Calculated properties

vacancy-ordered double perovskite PdRb2Cl6 by WC → cell volume per atom 27 A^3/atom [measured: volume 27.69 Å³/atom (diffraction)]
SnCaCl4 (C2/m, No. 12) by r2SCAN+rVV10 → cell volume per atom 29 A^3/atom
Sn2Ru2LaCa (P4mm, No. 99) by MACE-MPA-0 (machine-learned potential) → cell volume per atom 25 A^3/atom
InSbTe2 (C2/m, No. 12) by HSE → cell volume per atom 32 A^3/atom
NbS2 (R-3m, No. 166) by r2SCAN+rVV10 → cell volume per atom 20 A^3/atom
Cu4NbTi (Immm, No. 71) by HISS → cell volume per atom 13 A^3/atom
AuPt2 (Fd-3m, No. 227) by EAM (force field) → cell volume per atom 16 A^3/atom
NiSrSi (P4/nmm, No. 129) by rev-vdW-DF2 → cell volume per atom 23 A^3/atom
Al5P2As2Sb (Imm2, No. 44), at 6 GPa by PET-OMAD-S (machine-learned potential) → cell volume per atom 21 A^3/atom
Ga2In2As2PSb (Cmm2, No. 35) by GGA-PBEsol → cell volume per atom 26 A^3/atom
SnCdO3 (Cmcm, No. 63) by AM05 → cell volume per atom 12 A^3/atom
Ni2ScSi2 (Fmmm, No. 69) by DFT-LDA → cell volume per atom 13 A^3/atom
CdSiS3 (R-3, No. 148) by vdW-DF-C09 → cell volume per atom 19 A^3/atom
RhLaP (P63/mmc, No. 194) by TM → cell volume per atom 20 A^3/atom
Ge3Pb2C3 (Fmm2) by MS2 → cell volume per atom 18 A^3/atom
ZrNiB4 (Cmmm) by r²SCAN → cell volume per atom 9 A^3/atom
B2PSb (R3m, No. 160), +1% uniaxial strain along [11-20] by SevenNet-l3i5+D3(BJ) (machine-learned potential) → cell volume per atom 14 A^3/atom
Ga2Tl2Se3Te (R3m, No. 160), +2.4% biaxial strain in the (0001) plane by optB88-vdW → cell volume per atom 31 A^3/atom
RuHfN (P4/nmm, No. 129) by LAK → cell volume per atom 13 A^3/atom
InGa4Sb5 (I-4m2) by GGA-PBEsol → cell volume per atom 30 A^3/atom
Zn4CuLiLa2 (Amm2, No. 38) by GGA-PBEsol → cell volume per atom 19 A^3/atom
AuRuMo (I4mm, No. 107) by PET-OMAD-S (machine-learned potential) → cell volume per atom 15 A^3/atom
Al3ScInN5 (R3m, No. 160) by PET-MAD-S 1.6 (machine-learned potential) → cell volume per atom 12 A^3/atom
Ga3In2P2As3 (R3m, No. 160) by GGA-PBEsol → cell volume per atom 24 A^3/atom
Cd4SeTe3 (Pm), -1% biaxial strain in the (001) plane by GGA-PBEsol → cell volume per atom 32 A^3/atom
MgPt4Ba (F-43m, No. 216) by PET-OMat-S (machine-learned potential) → cell volume per atom 20 A^3/atom
Pb3SeTe2 (Immm), -1% biaxial strain in the (001) plane by r²SCAN → cell volume per atom 33 A^3/atom
BeCN2 (I-4m2, No. 119) by TPSS → cell volume per atom 10 A^3/atom
MoTi3Zr2C6 (P4/mmm, No. 123) by r²SCAN → cell volume per atom 11 A^3/atom
bct Si (I4/mmm), at 2 GPa by r²SCAN → cell volume per atom 21 A^3/atom [measured: Si (Fd-3m) at ambient pressure: volume 20.02 Å³/atom (298 K, diffraction)]
RbCsSbF5 (Amm2, No. 38), -1.6% biaxial strain in the (100) plane by optB88-vdW → cell volume per atom 20 A^3/atom
GaTlMg2Li2O6 (C2, No. 5), +1.5% biaxial strain in the (001) plane by MACE-MPA-0 (machine-learned potential) → cell volume per atom 11 A^3/atom